Calculated properties

monoclinic Pb₂SSe in P2/m, monoclinic, (1 1 0) slab, 11.0 Å thick film
functional: PBE0@PBE
computed band-gap energy: 1.87 eV
lab value: bulk PbS0.5Se0.5 (alloy, Fm-3m): band gap = 0.33 eV (300 K)

orthorhombic K₂Se₃ (potassium selenide) in Cmc2₁, orthorhombic
functional: HSE06+D3(BJ)
computed band-gap energy: 1.41 eV

2H-SiC in P63mc
functional: RPBE
computed band-gap energy: 2.31 eV
lab value: band gap = 3.3 eV (2H)

Ta2NbSi6 in C222, (001) surface, 13.1 Å film
functional: WC
computed band-gap energy: 0.00 eV

alpha-GaPO4 in P3121
functional: LDA
computed band-gap energy: 4.71 eV
lab value: band gap = 7.1 eV

trigonal InGa₃P₄ (indium gallium phosphide) in P3m1, trigonal, (11-20) slab, 7.9 Å thick film
functional: HSE06@PBE
computed band-gap energy: 2.39 eV

trigonal Ga₂NAs in P3m1, trigonal, (11-20) slab, 7.1 Å thick film
functional: PW91
computed band-gap energy: 0.67 eV

HfZrO4 in P21, (001) surface, 15.9 Å film
functional: HSE06@PBE
computed band-gap energy: 4.23 eV

tetragonal GaAl₂P₃ (gallium aluminum phosphide) in I-4m2, tetragonal
functional: HSE06@PBE
computed band-gap energy: 2.27 eV

monoclinic MgZnCd₄Te₆ (magnesium zinc cadmium telluride) in Cm, monoclinic
functional: HSE06@PBE
computed band-gap energy: 1.79 eV

monoclinic Sn₃S₂Se₄ in C2/m, monoclinic, 2D form, number of layers: 2
functional: HSE06@PBE
computed band-gap energy: 1.30 eV

hexagonal HgCdS₂ (mercury cadmium sulfide) in P6₃mc, hexagonal
functional: HSE06@PBE
computed band-gap energy: 1.12 eV

monoclinic Al₂PSb in Cm, monoclinic, (0 1 0) slab, 4.1 Å thick film
functional: LDA
computed band-gap energy: 1.75 eV

SnPtS4 in P2/m
functional: HSE06@PBE
computed band-gap energy: 1.33 eV

vacancy-ordered double perovskite SnCs₂Br₆ in Fm-3m, cubic, (1 1 1) slab, 12.5 Å thick film
functional: vdW-DF-cx
computed band-gap energy: 1.51 eV

Na2HgO2 in I4/mmm
functional: HSE06@PBE
computed band-gap energy: 3.19 eV